Computed values

[r2SCAN meta-GGA] La4NbSe2S [Fmmm]: average volume per atom = 28.3 Å3/atom
[r²SCAN+D3(BJ)] thiocarbamide [P2₁2₁2, No. 18]: average volume per atom = 10.4 Å3/atom
[GGA-PBEsol] Cr₃Ge [Fm3̄m, No. 225], +0.5% biaxial strain in the (111) plane: average volume per atom = 12.0 Å3/atom
[GGA-PBEsol] AgLiGe₂ [P6̄m2, No. 187]: average volume per atom = 32.0 Å3/atom
[MACE-MPA-0 (machine-learned potential)] tetragonal trizinc diphosphide: average volume per atom = 19.0 Å3/atom; vs experiment: volume 18.59 Å³/atom (diffraction)
[vdW-DF-cx] PtTiS₂Te₂ [P2/m, No. 10]: average volume per atom = 22.1 Å3/atom
[MACE-MPA-0 (machine-learned potential)] Al₂PAs [Pmn2₁, No. 31]: average volume per atom = 22.1 Å3/atom
[GGA-PBEsol] Al [Fm-3m]: average volume per atom = 16.2 Å3/atom; vs experiment: volume 16.41 Å³/atom (diffraction)
[GGA-PBEsol] TaNb3Pt2Si4 [Cm]: average volume per atom = 15.1 Å3/atom
[GGA-PBEsol] indium mononitride [P6̄m2, No. 187]: average volume per atom = 13.0 Å3/atom; vs experiment: InN (P63mc): volume 15.39 Å³/atom (diffraction)
[GGA-PBEsol] Mg₂SnCd₂Se₅ [I4mm, No. 107]: average volume per atom = 22.5 Å3/atom
[vdW-DF3-opt2] K2LiGaF6 [Fm-3m], at 2.5 GPa: average volume per atom = 12.1 Å3/atom